First-principles data

HSE gives orthorhombic Sr4Pt3P (#25) a cell volume per atom of 27 Å^3/atom.

r²SCAN gives cubic MgMnCoPt (#216) a cell volume per atom of 14 Å^3/atom.

PET-OMat-S (machine-learned potential) predicts that BaYGe2 (Cmcm) has a cell volume per atom of 28 Å^3/atom.

PET-MAD-S 1.6 (machine-learned potential) predicts that Ge3Pb4C3 (R3m) has a cell volume per atom of 22 Å^3/atom.

MACE-MPA-0 (machine-learned potential) predicts that scheelite-type strontium molybdate (8 GPa) has a cell volume per atom of 14 Å^3/atom. When SrMoO4 (I41/a) at ambient pressure is measured, the volume is 14.55 Å³/atom (diffraction).

PET-OMAD-S (machine-learned potential) gives LiAgAuTaTe4 (P222) a cell volume per atom of 32 Å^3/atom.

GGA-PBEsol gives rhombohedral Pt3Cu4 (#160) a cell volume per atom of 13 Å^3/atom.

GGA-PBEsol predicts that tetragonal Hf3SnO8 (#115) has a cell volume per atom of 11 Å^3/atom.